DFT results

| Crystal | Space group | Case | Method | Remark | Result | measured |
|---|---|---|---|---|---|---|
| L12 Fe3Al | Pm-3m | - | DFT-r2SCAN | - | largest atomic moment 2.58 μB; magnetisation 1.74 T; size of the spin polarisation at Fermi level 47 %; lead of parallel spins over the best other order 136 meV per magnetic atom | Fe3Al (D03, Fm-3m): ordered moment 2.14 μB (for Fe, the other Fe site, not Fe1); Fe3Al (phase not stated): saturation magnetisation 1.4 T (13 wt% Al) |
| dehydrated dioptase (copper metasilicate) | - | - | DFT-r2SCAN | - | net magnetic moment 0.00 μB per atom | - |
| cubic Ag3MnNi2 | Fd-3m | - | DFT-r2SCAN | - | net magnetic moment 0.73 μB per atom | - |
| LiScU2O4Cl8 | C2/m | - | r²SCAN+rVV10 | - | density 4.11 g/cm³; energy above competing phases 11 meV/atom; cohesive energy 5.02 eV/atom | - |
| trigonal I6Mg4Sn2Te3 | P-3m1 | - | G0W0 from r²SCAN (with r²SCAN's spin-orbit coupling added) | - | calculated least direct gap by G0W0 with spin-orbit coupling 1.28 eV; calculated excess of the least direct gap over the band gap by G0W0 with spin-orbit coupling 0.49 eV | - |
| orthorhombic O9Ta2Th2 | C2221 | - | DFT-r2SCAN | - | volume 12.9 Å³ per atom | volume 12.79 Å³/atom (diffraction) |
| trigonal Bi2C2OTi4 | P-3m1 | - | DFT-r2SCAN | - | density 7.69 g/cm³; energy above competing phases 47 meV/atom; cohesive energy 5.73 eV/atom; states at Fermi level 0.42 per eV per atom | - |
| orthorhombic magnesium ferrite | C2221 | - | DFT-r2SCAN | - | shear modulus 82 GPa; Young's modulus 215 GPa | MgFe2O4 (alloy, Fd-3m): shear modulus 80.1 GPa (ultrasonics at 300 MPa) |
| rhombohedral As8S8ScTa12 | R3m | - | DFT-r2SCAN | - | shear modulus 70 GPa; Young's modulus 173 GPa | - |
| hexagonal BeC3MgSi2 | P63/mmc | - | DFT-r2SCAN | - | bulk modulus 186 GPa | - |
| rhombohedral Bi4PbTe12Y3 | R3m | - | RPBE | on (0001) | potential of zero charge in RPBE 0.72 V; double layer's capacitance in RPBE 13.0 μF/cm² | - |
| monoclinic Ag2Cl4HfI2 | P2/c | - | r²SCAN+rVV10 | - | formation energy -1.32 eV per atom | - |
| orthorhombic MgRbSb | Cmcm | - | DFT-HSE06 | - | calculated least direct gap 1.57 eV; calculated band gap with spin-orbit coupling 1.40 eV | - |
| CsCl-type PtSc | - | - | DFT-PBEsol | - | density 11.51 g/cm³; energy above competing phases 7 meV/atom; states at Fermi level 0.63 per eV per atom | - |
| tetragonal N7TlY7 | P4/mmm | - | DFT-r2SCAN | - | shear modulus 64 GPa; Young's modulus 160 GPa | - |
| cubic C4Ti3W | Pm-3m | (100) slab | learned potential, on a structure that it relaxed and DFT didn't | - | adsorption energy of CO by a learned potential, on a structure that it relaxed and DFT didn't -0.67 eV | - |
| Ba2BiAlO6 | R-3m | - | DFT-r2SCAN | - | formation energy -2.42 eV per atom | - |
| Hf5Nb2C6O2 | R-3m | (0001) surface | DFT-r2SCAN | - | surface energy 0.12 J/m² | - |
| tetragonal Ag4F5Li | I4 | non-spin-polarized | DFT-r2SCAN | - | formation energy -1.54 eV per atom | - |
| triclinic H9N5O17 | P1 | - | r²SCAN+rVV10 | - | volume 10.2 Å³ per atom | - |
| antifluorite magnesium silicide | - | start: r²SCAN | GW (G0W0 from r²SCAN) | - | calculated band gap 0.77 eV | band gap 0.77 eV (antifluorite, 0 K) |
| orthorhombic AuCaGa | Pnma | - | DFT-r2SCAN | - | density 8.01 g/cm³; energy above competing phases 7 meV/atom; cohesive energy 3.55 eV/atom; states at Fermi level 0.41 per eV per atom | - |
| tetragonal Hf2KN5OSr2Ti | P4/nmm | - | DFT-r2SCAN | - | formation energy -1.80 eV per atom | - |
| Ba2HfZrO6 | Fm-3m | neutral O vacancy, O-rich | DFT-HSE06 | - | formation energy 6.73 eV | - |